[r2SCAN] tetragonal CdZn4STe4 (space group I-4, tetragonal): atomic volume = 27.6 Å³/atom
[PBEsol] orthorhombic BaMgO2 (space group Cmcm, orthorhombic): electron band mass = 0.55 m_0
[r2SCAN+D3(BJ)-ATM] monoclinic NaLa2TaS3O3 (space group Pc, monoclinic) (remark: doubtful): hole effective mass (harmonic mean over directions) = 2.618 m_0
[r2SCAN+rVV10] cubic LuCo4Au (space group F-43m, cubic) (remark: doubtful): electronic DOS in a window of about ±0.2 eV centered on the Fermi energy = 0.924 states/eV per atom
[PET-OMat-S+D3(BJ) (machine-learned potential)] cubic SiF4 (space group I-43m, cubic): atomic volume = 15.9 Å³/atom; vs measured: volume = 15.83 Å³/atom (diffraction)
[SevenNet-l3i5 (machine-learned potential)] trigonal SrRh2P2 (space group P3_221, trigonal): stiffness matrix element C44 = 39.17 GPa, Poisson's ratio ν_H in the Hill approximation = 0.396, polycrystalline longitudinal sound velocity = 5.149 km/s, isotropic aggregate V_S = 2.138 km/s, Debye temperature Θ_D from the average sound velocity = 270.6 K
[r2SCAN] cubic Mo (space group Im-3m, cubic), +1.6% biaxial strain in the (111) plane: electronic DOS in a window of about ±0.2 eV centered on the Fermi energy = 0.573 states/eV per atom, Fermi velocity averaged over the Fermi surface = 8.251 10⁵ m/s, direction-averaged ω_p = 8.461 eV, bare in-plane plasma frequency ω_p,ab = 8.454 eV, ω_p ∥ c = 8.475 eV, orientation-averaged ρλ product = 6.405 10⁻¹⁶ Ω m²; vs measured: Mo (Im-3m): product of resistivity and mean free path = 7.7 10⁻¹⁶ Ω m² (film, 295 K, by Fuchs' model, Fuchs-Sondheimer fit of resistivity against thickness); unstrained Mo (Im-3m): plasma energy = 7.5 eV, plasma energy = 5.78 eV (from infrared Drude fit, optical)
[r2SCAN] monoclinic Li2CrOBr5 (space group Cm, monoclinic) (remark: without LO-TO splitting): ω_max(Γ) = 1083 cm^-1
[WC] Cs3RbS2 (space group P-4m2) (remark: doubtful): hole effective mass (harmonic mean over directions) = 3.134 m_0
[vdW-DF2] tetragonal Ta3S2 (space group I4/mmm, tetragonal): atomic volume = 19.7 Å³/atom; vs measured: Ta3S2 (Aem2): volume = 18.05 Å³/atom (diffraction)
[CHGNet 0.3.0 (machine-learned potential)] Heusler Co2MnSb (space group Fm-3m, cubic), at 6 GPa (remark: without LO-TO splitting): ω_max(Γ) = 153 cm^-1
[PBEsol] Pb5S4Se (space group C2/m), on the lattice of Ca5S4Se: lowest zone-center optical phonon frequency (negative if imaginary) = 51.97 cm^-1
[HSE06] tetragonal Ti3Au (space group P4/mmm, tetragonal), +2% biaxial strain in the (001) plane, other dimensions held: calculated E_gap = 0.00 eV; vs measured: unstrained Ti3Au (A15, Pm-3n): band gap = 0 eV (a metal, no gap)
[HSE06@PBE] stannite Ag2ZnSnS4: calculated E_gap = 1.20 eV
[r2SCAN+rVV10] hexagonal TaNi3 (space group P6_3/mmc, hexagonal): formation energy from the elements = -0.33 eV/atom
[PET-OMat-S (machine-learned potential)] tetragonal Sc3Ni2Ga (space group P4/mmm, tetragonal): B_0 = 95 GPa
[HSE06] monoclinic CuAgSn2N2O2 (space group Pm, monoclinic): formation energy from the elements = -0.29 eV/atom
[r2SCAN] SnPbGe2 (space group Pmc21), +1.6% biaxial strain in the (001) plane, other dimensions held: nearest-neighbor distance averaged over all atoms = 2.706 Å, smallest first-neighbour distance of tin = 2.683 Å, first-shell Sn bond distance (max.) = 2.699 Å
[SevenNet-0 (machine-learned potential)] cubic FeIrRhGe (space group F-43m, cubic): formation energy from the elements = -0.26 eV/atom
[LAK] rhombohedral Mo3As2P (space group R32, rhombohedral) (remark: doubtful: it includes the strain energy of another functional's geometry): formation energy from the elements = -0.33 eV/atom
[PBEsol] monoclinic Mg3BeH4F4 (space group C2, monoclinic) (remark: doubtful: the cell and its end members may not have kept one structure): enthalpy of mixing ΔH_mix from the I212121 end members BeHF and MgHF = 1.183 meV/atom
[HISS] orthorhombic Hg4ZnS4Te (space group Imm2, orthorhombic): atomic volume = 25.8 Å³/atom
[r2SCAN+rVV10] trigonal PtNiCuAl3 (space group P3m1, trigonal), +2.4% uniaxial strain along [1-100], other dimensions held: electronic DOS in a window of about ±0.2 eV centered on the Fermi energy = 0.239 states/eV per atom, uniaxial stress (tension positive) = 6.305 GPa
[PBEsol] trigonal KLiBe2P2 (space group P-3m1, trigonal): shear modulus (VRH average) = 39.58 GPa, VRH Young's modulus = 94.00 GPa, stiffness matrix element C11 = 175.1 GPa, stiffness matrix element C12 = 35.85 GPa, stiffness matrix element C13 = 20.85 GPa